compound, symmetry, case, functional, remark, result, measured
InSbSeTe2, P21/m, -, PET-OMAD-S+D3(BJ) (machine-learned potential), -, bulk modulus 48 GPa, -
hexagonal Gd₂O₃, "P-3m1, #164", "ε_[1-100] = -3%, uniaxial", PBEsol, without LO-TO splitting, top optical phonon 485 cm-1, "unstrained Gd2O3 (Ia-3): highest zone-centre phonon 569 cm⁻¹ (powder, Raman)"